Computed values

MoRu (space group P-6m2), (11-20) surface, 9.6 Å film | DFT-PBEsol | DOS within ~0.2 eV of EF: 1.027 states/eV per atom
rock-salt LiCl (space group Fm-3m) | DFT-r2SCAN | V/N: 16.7 Å³ per atom; vs lab value: volume 17.00 Å³/atom (diffraction)
Mg2CdZn3S3Se3 (space group No. 157) | DFT-PBE | conduction-band effective mass: 0.16 m_e
MgZnF4, (100) film, about 13 Å thick ({110} on the underlying tetragonal axes) | PBE+U | electron affinity χ: 4.61 eV
ordered HgSe0.5Te0.5 (space group No. 156), (11-20) face, 8.9 Å slab | PET-OMat-S (machine-learned potential) | surface energy: 0.06 J/m^2
Ga6P5As (space group P3m1), neutral As interstitial, 36-atom cell | DFT-PBE | maximum change in position of a host atom: 1.226 angstrom
HfZrNbGeO8 (space group No. 16) | DFT (LDA) (remark: doubtful: it includes the strain energy of another functional's geometry) | ΔE_mix vs. P422 HfZrNb2O8 and P422 HfZrGe2O8: -40.21 meV per atom
Ti2BC (space group P21/m) | DFT-r2SCAN | formation energy per atom: -0.88 eV atom⁻¹